With r²SCAN with HSE06 band edges, we obtain for a $\mathrm{Mg_{Ga}}$ center in AlGa$_3$O$_6$ [#2] (on the 2i (0.08, 0.32, 0.19) site) (remark: further charges may be stable) a N$_{unpaired}$ (q = 0) of 1 and a N$_{unpaired}$ (q = -1) of 0.00.

With r2SCAN, we obtain for the (0001) surface of Y3ScAl8 [R3m] (ending in Y over Al, Y, 3 Al and Sc and, on the other side, ending in 3 Al over Y and Al) an average surface energy of 1.37 J m-2 and a mean surface stress (f$_{xx}$ + f$_{yy}$)/2 (tension positive) of 1.3 N/m.

Calculations on one iron and one holmium atom with their lattice sites swapped in FeHoC$_2$ [#38] (charge: 0) with r2SCAN yield an energy cost of swapping two nearby atoms of 6.00 eV.

Calculations on P migration by the interstitial mechanism in Si2N2O [Cmc21] (orthorhombic, charge -1) with HSE06 yield a barrier to migration in the [0 0 1] direction of 1.38 eV.

With r2SCAN, we obtain for the (110) face of mitscherlichite (K$_2$CuCl$_4$·2H$_2$O) (terminated by half a layer of K, with Cl beneath, from the bulk band edges) an EA of 4.24 eV.

Calculations on a $\mathrm{Vac_{O}}^{×}$ center in sillenite-type VBi$_{12}$O$_{20}$ (at (0.01, 0.37, 0.25), Wyckoff 24f, μ_O at the O-rich limit) with r²SCAN+U yield an energy of formation of 2.72 eV.

Calculations on the 2H delafossite InCuO$_2$ (10-11) surface (terminated by half a layer of In, with O beneath) with r2SCAN yield a surface energy per unit area of 1.19 J m-2.

Calculations on Te on Cd's site in Cd2TeSe [P-4m2] with DD-RSH-CAM (remark: further charges may be stable) yield a charge-state transition level (2+/1+) referenced to the VBM of 0.36 eV, a charge-state transition level (2+/1+) under the CBM of 1.40 eV, a charge-state transition level (1+/0) referenced to the VBM of 0.71 eV and a charge-state transition level (1+/0) under the CBM of 1.05 eV.

Calculations on the $\mathrm{F_{O}}$-$\mathrm{V_{O}}$ complex in rock-salt MgO with HSE06 (remark: at or just beyond a band edge in HSE06) yield a charge-state transition level (1+/0) referenced to the VBM of 6.58 eV and a charge-state transition level (1+/0) under the CBM of -0.04 eV.

Calculations on the AlPO$_4$-31 (02-21) surface (terminated by half a layer of O, with O, half a layer of O and O beneath, from the bulk band edges) with HSE06 yield an EA of 2.83 eV.

Calculations on Cu3WO6 [Pa-3] with r2SCAN yield a formation enthalpy of -1.36 eV per atom.

With HSE06, we obtain for the Ga$_2$MgTeO$_6$ (11-1) surface [#15] (GaO-terminated, with MgO beneath, from the bulk band edges) an ionization energy of 6.90 eV.

With PBE0, we obtain for the $\mathrm{Zn_{Al}}$-$\mathrm{V_{Al}}$ complex in α-Al$_2$O$_3$ [#167] (remark: Zn_Al–v_Al(+2) can rearrange into a lower defect; Zn_Al–v_Al can rearrange into a lower defect; v_Al(+2) can rearrange into a lower defect; the host may rearrange around v_Al(+2); v_Al can rearrange into a lower defect) a pairing energy (positive if bound) for $\mathrm{Zn_{Al}}^{×}$ + $\mathrm{V_{Al}}^{••}$ → ($\mathrm{Zn_{Al}}$–$\mathrm{V_{Al}}$)$^{••}$ of 0.11 eV.

With r2SCAN, we obtain for ReYbBa$_2$O$_6$ [#225] a magnetization M of 0.00 μ_B/atom.

Calculations on InAu$_2$CuO$_6$ [#15] with r²SCAN+rVV10 yield a formation enthalpy of -0.70 eV per atom.

With r2SCAN, we obtain for dilute-limit Cu incorporation in zeta-Mn$_2$N [#60] (remark: it replaces Mn) a ΔH$_{soln}$ (at solute saturation) of 1.47 eV and a volume difference relative to the pure host of -0.6 Å³ per solute atom.

With r2SCAN, we obtain for the $\mathrm{Zr_{Si}}$-$\mathrm{V_{Si}}$ complex in α-quartz SiO$_2$ (remark: Zr_Si–v_Si(-4) can rearrange into a lower defect; Zr_Si–v_Si(-4) has rearranged away from the named sites; Zr_Si–v_Si(-4) may not be converged; Zr_Si–v_Si can rearrange into a lower defect) a metastable charge-state transition level (3-/4-) referenced to the VBM of 4.96 eV.

With r2SCAN, we obtain for a $\mathrm{V_{Ti}}^{×}$ center in Rh$_5$TiSc$_2$B$_2$ [#127] (Ti-rich conditions) an unrelaxed formation energy E$_f$ of 3.31 eV and a change in net magnetisation of 0.0 Bohr magnetons.

Calculations on the (130) face of pinchite (Hg$_5$O$_4$Cl$_2$) (terminated by Cl (out of Hg$_2$Cl), with Cl, HgO$_2$, 2 O, Hg, 2 Hg (out of Hg$_2$Cl) and 2 Hg beneath) with r2SCAN yield a change in distance of the outermost Cl atoms from the slab midplane on relaxation of 0.15 Å.

With r2SCAN, we obtain for the CrYbO$_3$ orthochromite (100) surface (terminated by 2 O, with Yb beneath) a height of occupied surface states above the valence-band maximum (VBM) of 0.14 eV and an azimuthally averaged tensile surface stress of 0.3 N/m.

With r²SCAN+rVV10 with HSE06 band edges, we obtain for a $\mathrm{Mn_{Nb}}$ center in NbK$_3$Se$_4$ [#62] (remark: further charges may be stable) a N$_{unpaired}$ (q = 0) of 2, a N$_{unpaired}$ (q = -1) of 3 and a N$_{unpaired}$ (q = -2) of 4.

With r²SCAN with HSE06 band edges, we obtain for a $\mathrm{C_{Si}}$ center in orthorhombic Sr$_2$Si [#62] a charge-state transition level (2+/1+) referenced to the VBM of 0.19 eV, a charge-state transition level (2+/1+) under the CBM of 0.63 eV, a charge-state transition level (1+/0) referenced to the VBM of 0.72 eV and a charge-state transition level (1+/0) under the CBM of 0.09 eV.

Calculations on Ga vacancy in AgZn2GaSe4 [I-42m] with r²SCAN with HSE06 band edges (remark: further charges may be stable) yield a ZPL of the conduction-band-to-defect transition (initial charge state 0) of 1.23 eV, a reorganization energy for electron capture by the q = 0 defect of 1.61 eV, an average phonon energy for electron capture in charge state 0 of 18 meV, a lower bound on the Huang–Rhys factor S for electron capture in charge state 0 of 89.5 and a classical CC-diagram barrier to nonradiative electron trapping by a defect of charge 0 of 0.02 eV.

Calculations on the Ti$_3$Zn$_2$O$_8$ (210) surface [#212] (terminated by O (out of TiO), with O, Zn, TiO$_3$, Ti (out of TiO) and 3 O beneath, from the bulk band edges) with r2SCAN yield an EA of 4.75 eV.

With HSE06, we obtain for a $\mathrm{V_{F}}$ center in ZrPO$_4$F [#15] (remark: further charges may be stable) a charge-state transition level (1+/0) referenced to the VBM of 4.54 eV, a charge-state transition level (1+/0) under the CBM of 1.60 eV, a charge-state transition level (0/1-) referenced to the VBM of 4.95 eV and a charge-state transition level (0/1-) under the CBM of 1.18 eV.

Calculations on the V$_2$MnAg$_2$SrO$_8$ (110) surface [#15] (terminated by O (out of AgVO$_2$), with O, AgO, V, AgVO (out of AgVO$_2$) and O beneath) with r²SCAN+U yield a change in distance of the outermost O atoms from the slab midplane on relaxation of -0.12 Å.

With r²SCAN with HSE06 band edges, we obtain for a $\mathrm{V_{Sc}}$ center in Sc$_3$YO$_6$ [#11] (site multiplicity 2, Wyckoff letter e, coordinates 0.45 0.25 0.33) (remark: further charges may be stable) a N$_{unpaired}$ (q = +1) of 0.00, a N$_{unpaired}$ (q = -1) of 0.00, a N$_{unpaired}$ (q = -2) of 1 and a N$_{unpaired}$ (q = -3) of 0.00.

Calculations on Li on Be's site in CdBe2Se3 [Fdd2] (site 8a at 0 0 0.5) with r²SCAN with HSE06 band edges (remark: further charges may be stable) yield a charge-state transition level (0/1-) referenced to the VBM of 0.37 eV and a charge-state transition level (0/1-) under the CBM of 2.97 eV.

Calculations on a $\mathrm{Sr_{Mg}}$ center in Mg$_2$SrS$_3$ [#164] with r²SCAN with HSE06 band edges yield an emission FWHM at 300 K for electron capture in charge state +1 of 0.55 eV.

With HSE06, we obtain for a chemically disordered alloy of Al$_{0.633}$V$_{0.367}$Sb [#216] a calculated energy band gap of 0.97 eV.

With r²SCAN+rVV10 with HSE06 band edges, we obtain for a $\mathrm{F_{Te}}$ center in LaSrSbTe [#160] a charge-state transition level (1+/0) referenced to the VBM of 0.90 eV and a charge-state transition level (1+/0) under the CBM of 0.01 eV.

When SnSrO3 (Pnma) is measured, the ionisation energy is 7.923 eV (film, 11 nm, in situ UPS). With r2SCAN, we obtain for the cubic perovskite SnSrO$_3$ (100) surface (SrO-terminated, with SnO$_2$ beneath, from the bulk band edges) an ionization energy of 4.72 eV.